DFT results

Formula & Symmetry & Case & Method & Remark & Highest optical phonon frequency at Γ [cm⁻¹] & lab value \\
\hline
AlW & Fd-3m, #227 & - & PBEsol & without LO-TO splitting & 353 & - \\
AlBNP & Pmm2, #25 & - & HSE06 & without LO-TO splitting & 838 & - \\
Al$_{3}$CuTi$_{2}$ & R-3m, #166 & - & EAM (force field) & doubtful: it relaxed to a cell whose proportions differ from the given one's by over 8%; without LO-TO splitting & 430 & - \\
CuIr & P4/nmm, #129 & - & optB86b-vdW & without LO-TO splitting & 239 & - \\
rock-salt InN & - & -1.6% biaxial strain parallel to (110) & GFN1-xTB (tight binding) & without LO-TO splitting & 291 & InN (F-43m): highest zone-centre phonon = 457 cm⁻¹ (film, Raman scattering) \\
CsKPdH2 & I4mm & - & PET-MAD-S 1.6 (machine-learned potential) & without LO-TO splitting & 1639 & - \\
AlGaP$_{2}$ & P-4m2, #115 & under 6 GPa pressure & PBEsol & without LO-TO splitting & 470 & - \\
fluorite-type CrO$_{2}$ & Fm-3m, #225 & - & r²SCAN & without LO-TO splitting & 630 & CrO2 (P42/mnm): highest zone-centre phonon = 682 cm⁻¹ (polarized Raman spectroscopy) \\
Ga$_{4}$GeP$_{2}$Se & I-42m, #121 & - & r²SCAN & without LO-TO splitting & 350 & - \\
Co$_{3}$Si & P6$_{3}$/mmc, #194 & +1.2% uniaxial deformation along [0001] & PBEsol & without LO-TO splitting & 359 & - \\
SiSn & P6$_{3}$mc, #186 & -1.5% biaxial strain parallel to (0001) & r²SCAN & without LO-TO splitting & 360 & - \\
InAl4As4Sb & R3m & - & PBEsol & without LO-TO splitting & 370 & - \\
Mo$_{5}$V$_{3}$ & P4/mmm, #123 & under 12 GPa pressure & PET-OMat-S (machine-learned potential) & without LO-TO splitting & 317 & - \\
CsCl-type KH & Pm-3m, #221 & -2.4% biaxial strain parallel to (001) & r2SCAN+D4 & without LO-TO splitting & 497 & - \\
wurtzite AlSb & P63mc & - & PBEsol & without LO-TO splitting & 319 & AlSb (F-43m): highest zone-centre phonon = 319 cm⁻¹ (infrared reststrahlen reflectivity) \\
Ir$_{5}$Ru & Cmmm, #65 & +3% biaxial strain parallel to (001) & HSE06 & without LO-TO splitting & 205 & - \\
AgZn2InSe4 & I-42m & -1.5% biaxial strain in the (001) plane & PBEsol & without LO-TO splitting & 222 & - \\
ε-TaN & P-62m, #189 & - & r²SCAN & without LO-TO splitting & 696 & - \\
Co$_{2}$Zn$_{3}$Y & Cmmm, #65 & - & PBEsol & without LO-TO splitting & 294 & - \\
In$_{5}$N$_{2}$P$_{2}$As & R3m, #160 & +1.6% biaxial strain parallel to (0001) & PBEsol & without LO-TO splitting & 506 & - \\
ErMg$_{2}$ & Fd-3m, #227 & - & HSE06 & doubtful; without LO-TO splitting & 341 & - \\
HgCd$_{4}$SSe$_{4}$ & R3m, #160 & +1.6% biaxial strain parallel to (0001) & Stillinger-Weber (force field) & without LO-TO splitting & 350 & - \\
YCsS$_{2}$ & R-3m, #166 & - & PBEsol & without LO-TO splitting & 268 & - \\
GaAlB2P4 & Amm2 & -3% biaxial strain in the (001) plane & PBEsol+D3(BJ) & without LO-TO splitting & 705 & - \\